When half-Heusler YPdSb is calculated with DFT-PBEsol, the volume is 23.0 Å³/atom. When chalcostibite CuSbS2 in Pnma (-0.8% biaxial strain in the (001) plane) is calculated with DFT-HSE06, the length of lattice vector a is 6.019 angstrom, the b-axis lattice constant is 3.776 angstrom, the unit cell dimension c is 14.67 angstrom, the D_calc is 4.967 g/cm³, the mean NN distance is 2.344 angstrom and the shortest bond length from Cu to its first coordination sphere is 2.311 angstrom. As measured, CuSbS2 (Pnma) has a = 6.018, b = 3.796, c = 14.495 Å (diffraction, on the paper's own axes). As measured, unstrained CuSbS2 (chalcostibite, Pnma) has a density of 4.959 g/cm³ (natural mineral, specific gravity). We ran DFT-r2SCAN on SrCaNI in R-3m (remark: doubtful) and found that its direction-averaged hole mass m_h (harmonic mean) is 3.401 mₑ. When BeHg3S4 in I-42m is calculated with DFT-r2SCAN, the softest optical mode frequency at q = 0 (negative if unstable) is 27.52 cm-1. When CsRbPdH4 in Pmmm, No. 47 is calculated with DFT-HSE06, the volume is 23.1 Å³/atom. When Ba2Zn2AsSbF2 in P4mm, No. 99 is calculated with DFT-r2SCAN, the volume is 22.8 Å³/atom. We ran PET-OMat-S (machine-learned potential) on TiMoWAl in P4mm, No. 99 and found that its softest optical mode frequency at q = 0 (negative if unstable) is 170.9 cm-1. When NbRuIrMo in Pmmm, No. 47 is calculated with DFT (LDA), the volume is 14.7 Å³/atom.